Simulation summary

When monoclinic Sn2Ga (space group C2/m) is calculated with GGA-PBEsol, the calculated Eg is 0.00 eV.
We ran SevenNet-0 (machine-learned potential) on rhombohedral lanthanum zinc titanate (space group R-3) and found that its ΔHf is -3.01 eV per atom.
We ran MACE-MPA-0 (machine-learned potential) on tetragonal Ag2Ca3Si (space group P4/mmm) and found that its elastic tensor component C44 is 27.05 GPa, its Poisson's ratio (Voigt–Reuss–Hill average) is 0.283, its longitudinal sound velocity vl (polycrystalline) is 3.905 km/s, its polycrystalline shear wave velocity is 2.147 km/s and its ΘD (elastic) is 244.6 K.
We ran HSE on B2NP (space group R3m) (+1.5% biaxial strain in the (0001) plane) and found that its volume per atom is 8.9 Å3/atom.
We ran vdW-DF2 on orthorhombic aluminum tetraoxycarbide (space group Cmc2_1) and found that its volume per atom is 13.0 Å3/atom. In experiments on it, the volume is 12.46 Å³/atom (diffraction).
We ran GGA-PBEsol on monoclinic HfCu2Sr2Se5 (space group C2/m) and found that its volume per atom is 22.4 Å3/atom.
We ran GGA-PBEsol on orthorhombic In3Ti5 (space group Cmmm) and found that its calculated Eg is 0.00 eV.
When B19 PtV is calculated with WC, the average DOS within approximately ±0.2 eV of the Fermi level is 0.949 states/eV per atom and the average Fermi velocity is 3.327 10⁵ m/s.
We ran SevenNet-l3i5 (machine-learned potential) on orthorhombic ordered Hf0.5Ti0.5B2 (space group Pmmm) and found that its volume per atom is 9.3 Å3/atom.
When KRbLaYS4 (space group P2/m) is calculated with GGA-PBEsol, the polycrystalline shear wave velocity is 2.649 km/s and the ΘD (elastic) is 290.2 K.
When tetragonal Pd2La2PAsO2 (space group P4mm) is calculated with r²SCAN, the ΔHf is -2.09 eV per atom.
When tetragonal Rh4TiCd3 (space group P4/mmm) is calculated with PET-OMat-S (machine-learned potential), the bulk modulus B0 is 148 GPa.